Computed values

Formula; Space group; System; Functional; Calculated band gap [eV]; measured
potassium calcium tin sulfide (K₂CaSn₂S₄); C2/m; (100) face, 19.5 Å thick film; HISS; 1.9; -
intermetallic Fe₅Ir (100); Cmmm; 4.0 Å thick film; PBEsol+DMFT; 0.0; -
cobalt palladium antimonide (CoPdSb₂); P-3m1; (10-10) face, 13.7 Å thick film; HSE06 hybrid DFT; 0.0; -
zirconium nickel germanide (ZrNiGe); Pnma; -; HSE06 hybrid DFT; 0.0; -
lanthanum nickel telluride (La₅NiTe₂); Pbam; (010) face, 18.8 Å thick film; HSEsol; 0.0; -
intermetallic Au₃Sn₂Bi; P2₁/m; -; HSE06 hybrid DFT; 0.0; -
intermetallic Mo₃Ru₂Ni (11-20); P-6m2; 5.4 Å thick film; HISS; 0.0; -
alpha-Hf (0001); -; 7.5 Å thick film; r2SCAN meta-GGA; 0.0; bulk Hf (P63/mmc): band gap 0 eV (a metal, no gap)
IrRh3Cu3; P63/m; (0001) surface, 10.8 Å film; DFT (PBEsol); 0.0; -
La4AgIn; P4/mmm; -; HSEsol; 0.0; -
F₄KMoNaO₂ (100); P4/nmm; 9.0 Å thick film; r2SCAN meta-GGA; 1.8; -
WMoS4; Pc; -; HSEsol; 1.6; WMoS4 (alloy, P63/mmc): band gap 1.4 eV (photoluminescence at ambient conditions)
titanium tin sulfide (TiSnS₄); P2₁/c; -; PBEsol+DMFT; 0.0; -
intermetallic Ti₂Pt₃Zn₂ (0001); R-3m; 13.2 Å thick film; HSE06 hybrid DFT; 0.0; -
intermetallic HfFeIrGa (110); F-43m; 4.3 Å thick film; r2SCAN meta-GGA; 0.0; -
niobium gallium germanide (Nb₄GaGe); P4/mcc; (101) face, 8.0 Å thick film; HSE06 hybrid DFT; 0.0; -
Pd4Au5; Immm; (001) surface, 11.9 Å film; r2SCAN+SOC; 0.0; -
Cl₂GeY₂; R-3m; two-dimensional crystal, 3-layer slab; r2SCAN meta-GGA; 0.4; -
YRh2Ga2; P4/nmm; (100) surface, 6.3 Å film; HSE06 hybrid DFT; 0.0; -
barium cobalt germanide (BaCo₂Ge₂); I4/mmm; -; PBEsol+SOC; 0.0; -
Hg4ZnSe2Te3; R3m; -; DFT (PBEsol); 0.0; -
SiTe₄Tl₂Zn (100); I-42m; 4.2 Å thick film; r2SCAN meta-GGA; 1.0; -
CsF₂H; C2/m; -; RS-DDH; 11.3; -
Pd3Al; I4/mcm; (101) surface, 6.7 Å film; HSE06 hybrid DFT; 0.0; -
Cd₂H₂O₃; P-3m1; two-dimensional crystal, 2-layer slab; HSE06+D3; 2.3; -
La3Co2Ga3; C2/m; (010) surface, 6.5 Å film; HSE06 hybrid DFT; 0.0; -
intermetallic LaIrAl₂ (11-20); R3m; 8.7 Å thick film; DFT (PBEsol); 0.0; -
AlAs₂Ga₃P₂; I4/mmm; -; DFT (PBEsol); 0.0; -
Po₃Ra₂Sr (10-10); P-3m1; 17.4 Å thick film; HSE06 hybrid DFT; 1.3; -
scandium aluminum nitride (Sc₂AlN₃); I4/mmm; -; HSE06 hybrid DFT; 1.3; -
intermetallic Y₂IrIn (110); P4/mmm; 4.9 Å thick film; HSE06 hybrid DFT; 0.0; -
intermetallic Nb₆Cr₇; R-3m; -; r2SCAN meta-GGA; 0.0; -